Calculated properties

Calculations on MnI<sub>2</sub>·2H<sub>2</sub>O (Immm) with r2SCAN+rVV10 yield a net magnetization of 0.00 μ_B/atom.
Calculations on ScTi<sub>3</sub>Cl<sub>8</sub> (P2) with r2SCAN+U+rVV10 yield a calculated band gap E<sub>g</sub> of 1.04 eV.
With r²SCAN, we obtain for Na<sub>2</sub>AgF<sub>4</sub> (Cmce) a calculated band gap E<sub>g</sub> of 0.00 eV.
Calculations on HfWO<sub>5</sub> (P-1) with GGA-PBE yield a volume of 12.6 Å3/atom.
With HSEsol, we obtain for KLuI<sub>4</sub> (P2/c) a net magnetization of 0.00 μ_B/atom.
With GGA-PBE, we obtain for BeSiB<sub>2</sub>P<sub>4</sub> (I-4) a volume of 14.1 Å3/atom.
With r2SCAN+U+rVV10, we obtain for RbMnCl<sub>4</sub> (Amm2) a calculated band gap E<sub>g</sub> of 0.00 eV.
With HSE, we obtain for NaReN<sub>2</sub> (P6<sub>3</sub>/mmc) a calculated minimum vertical gap between the valence and conduction bands of 2.62 eV.
With GGA-PBE, we obtain for HfMo2 (Fd-3m) a B<sub>0</sub> of 196 GPa.
With r2SCAN+U, we obtain for CdNiTc<sub>2</sub>O<sub>6</sub> (R3) a maximum on-site magnetic moment of 1.68 μB, a volume magnetization μ<sub>0M</sub> of 0.21 T and an energy gain of the FM state over the most stable alternative spin configuration of -133 meV per magnetic atom.
With r²SCAN, we obtain for barium tritelluride (P-42<sub>1</sub>m) a net magnetization of 0.00 μ_B/atom.
Calculations on CeMn2 (Fd-3m) with r²SCAN yield a maximum spin polarization of the current over all directions of 21 %, a largest altermagnetic band splitting of 0.78 eV, an avg. altermagnetic splitting ΔE<sub>avg</sub> of 0.104 eV and an energy gain of the most stable altermagnetic configuration over the lowest non-altermagnetic one of 53.8 meV per magnetic atom.
With r²SCAN, we obtain for RbKSrWO<sub>5</sub> (C2/m) a heat of formation of -2.47 eV atom⁻¹.
With r2SCAN+U+V (U and V by linear response), we obtain for zinc-blende manganese(II) sulfide (element: Mn) a maximum local magnetic moment (r2SCAN+U+V) of 4.38 μB.
Calculations on MgBeS<sub>2</sub> (P3m1) with r2SCANh yield a calculated minimum vertical gap between the valence and conduction bands of 4.52 eV and a ρ<sub>calc</sub> of 2.41 g/cm3.
Calculations on CaBiO<sub>2</sub>I (I4mm) with G0W0 from r2SCAN (with r2SCAN's spin-orbit coupling added) yield a calculated min. direct gap (G0W0, incl. SOC) of 3.36 eV and a calculated ΔE<sub>g</sub> (direct minus fundamental, SOC-corrected G0W0) of 0.15 eV.
Calculations on NaCl-type strontia (start: HSE06) with G0W0 from HSE06 yield a minimum direct energy gap E<sub>g</sub> from HSE06-based G₀W₀ of 6.18 eV and a smallest vertical gap relative to the band gap E<sub>g</sub>, both from HSE06-based G₀W₀ of 0.12 eV. Experimentally, SrO (Fm-3m) has a smallest direct gap of 5.79 eV (NaCl type, single crystal, 2 K, direct gap at X point).
Calculations on Cs<sub>2</sub>MgSnO<sub>4</sub> (I-4) with r²SCAN yield a ρ<sub>calc</sub> of 4.90 g/cm3 and a formation energy with respect to competing phases of 56 meV per atom.
With r2SCAN+rVV10, we obtain for calcium bismuthide (P-3m1) a heat of formation of -1.03 eV atom⁻¹. Measurements on Ca3Bi2 (P-3m1) find a formation enthalpy of -448 kJ/mol, or -0.928 eV/atom (La2O3 type (D5_2), 298 K).
With GGA-PBE, we obtain for RhAl<sub>3</sub> (Pm-3m) a heat of formation of -0.48 eV atom⁻¹.
With RPBE, we obtain for caesium chromate (C2/m) (compare: structure) a V<sub>0</sub> (RPBE) of 29.59 Å3/atom and a RPBE formation energy of -1.959 eV atom⁻¹. When Cs2CrO4 (Pnma) is measured, the volume is 20.71 Å³/atom (diffraction). When Cs2CrO4 (orthorhombic, Pnma) is measured, the formation enthalpy is -1429 kJ/mol.
With r²SCAN, we obtain for Cu<sub>2</sub>GeO<sub>4</sub> (P2/m) a maximum on-site magnetic moment of 0.62 μB, a volume magnetization μ<sub>0M</sub> of 0.00 T and an energy gain of the FM state over the most stable alternative spin configuration of -21 meV per magnetic atom. In the lab, Cu2GeO4 (I41/amd) shows an ordered moment of 0.89 μB (for Cu, 2 K, neutron powder diffraction).
Calculations on Rb2PdAs2 (Cmcm) with HSEsol yield a net magnetization of 0.00 μ_B/atom.
Calculations on KNaS (Pnma) with HSEsol yield a volume of 24.4 Å3/atom.